DFT results

Ge7SeTe6 [R3], -3.6% biaxial strain in the (0001) plane by r²SCAN → average volume per atom 27 Å³/atom
strontium stannate [Imma] by rigid-ion Morse (force field) → average volume per atom 13 Å³/atom; vs experiment: SrSnO3 (Pnma): volume 13.07 Å³/atom (diffraction)